When D022 NbAl3 [I4/mmm] is calculated with r2SCAN, the DOS near EF (about ±0.4 eV) is 0.157 states/eV per atom. When a (110)-oriented surface of tetragonal Al2InIr3 [P4/mmm] (6.3 Å film) is calculated with r2SCAN+rVV10, the work function φ is 5.0 eV. When cubic Ir3Cr [Pm-3m] is calculated with vdW-DF-C09 (remark: doubtful: the average over energy may be far from the value at the Fermi level itself, and can even change the other way), the DOS near EF (about ±0.4 eV) is 0.754 states/eV per atom and the spin polarization near the Fermi level is 36.60 %. When the Ga_S^{0} defect in tetragonal GaCu2BaS4 [I-42m] (32-atom cell) is calculated with PBEsol, the DOS near EF (about ±0.4 eV) is 0.293 states/eV per atom. We ran r2SCAN+rVV10 on the Cl_Br defect (site 2 of 2) in orthorhombic Te2Br [Pnma] (1 in 16) and found that its substitution energy is -0.1 eV. When monoclinic PbGeN6Br2 [Pm] is calculated with r2SCAN, the atomic volume is 18 Å^3/atom. When the O_N defect (3-fold site) in trigonal Hf2NaN3 [P-3m1] (3.7% O) is calculated with r2SCAN, the a is 3.235 Å, the lattice parameter c is 8.302 Å, the ⟨d⟩ from the doped site to its 3 NNs is 2.180 Å and the change in cell volume per atom is -0.376 %. When monoclinic MnS6F2 [C2/m] is calculated with r2SCAN+D3(BJ) (remark: not the ground state), the heat of formation is -0.9 eV atom⁻¹. We ran HSE06 on monoclinic BiLaO4 [C2/c] and found that its computed band gap is 2.6 eV. We ran r2SCAN+rVV10 on the (11-20) surface of BaNi3 [R-3m] (8.1 Å film) (remark: doubtful: the cells may be in different spin or electronic states, so their differences needn't come from the stated change) and found that its DOS near EF (about ±0.2 eV) is 1.252 states/eV per atom. When a (100)-oriented surface of orthorhombic Pd4Ge [Cmmm] (8.0 Å film) is calculated with HSE06 (remark: doubtful: it includes the strain energy of another functional's geometry), the E_surf is 1.2 J/m^2. We ran LDA on a (100)-oriented surface of tetragonal IrTi2Si2 [P4/mbm] (9.1 Å film) (remark: doubtful: it includes the strain energy of another functional's geometry) and found that its E_surf is 2.6 J/m^2. We ran PBEsol on a (001)-oriented surface of orthorhombic EuI2 [Pnma] (8.2 Å film) and found that its VBM depth below vacuum is 3.6 eV. When the In_S^{0} defect in trigonal In2SeS [P-3m1] (32-atom cell, from the pure elements) is calculated with LDA (remark: doubtful: it includes the strain energy of another functional's geometry), the formation energy E_f is 2.9 eV. We ran PBEsol on the (001) surface of Au4Cu [I4/mmm] (9.7 Å film) and found that its DOS near EF (about ±0.2 eV) is 0.269 states/eV per atom. When a (0001)-oriented surface of trigonal Rh2Sc3 [P-3m1] (16.6 Å film) is calculated with PBEsol, the DOS near EF (about ±0.2 eV) is 0.759 states/eV per atom. When cubic AlIrMn2 [F-43m] is calculated with r2SCAN+rVV10, the DOS near EF (about ±0.2 eV) is 0.207 states/eV per atom, the mean Fermi speed is 7.172 10⁵ m/s, the spin polarization near the Fermi level is 83.23 % and the largest local spin magnetic moment μ_spin is 4.003 μ_B. When a neutral Sc vacancy (next to 12 Sc) in YSc4 [I4/mmm] (25-atom cell, Y-rich) is calculated with PBEsol, the formation energy E_f is 1.9 eV. We ran r2SCAN+D3(BJ) on trigonal Nb2SiSSe [P3m1] and found that its atomic volume is 20 Å^3/atom. When In substituting for Sn in Pd9Ag2Sn [P4/mmm] (1 in 4) is calculated with PBEsol, the DOS near EF (about ±0.4 eV) is 0.853 states/eV per atom. When monoclinic In7TiAs5Sb3 [Cm] (middle pair) is calculated with r2SCAN+D3(BJ), the net spin magnetisation per cell is 1.926 μ_B and the largest local spin magnetic moment μ_spin is 0.885 μ_B. We ran TM on the O_i^{0} defect in trigonal Mo2STe3 [P3m1] (36-atom cell) (remark: doubtful) and found that its net spin magnetisation per cell is 0.190 μ_B and its largest local spin magnetic moment μ_spin is 0.029 μ_B. In the lab, Au2NpSi2 (I4/mmm) shows a volume of 18.44 Å³/atom (diffraction). When tetragonal Au2NpSi2 [I4/mmm] is calculated with PBEsol, the atomic volume is 18 Å^3/atom. When Cu3Au-type Ni3Sn is calculated with r2SCAN, the compression modulus is 186 GPa.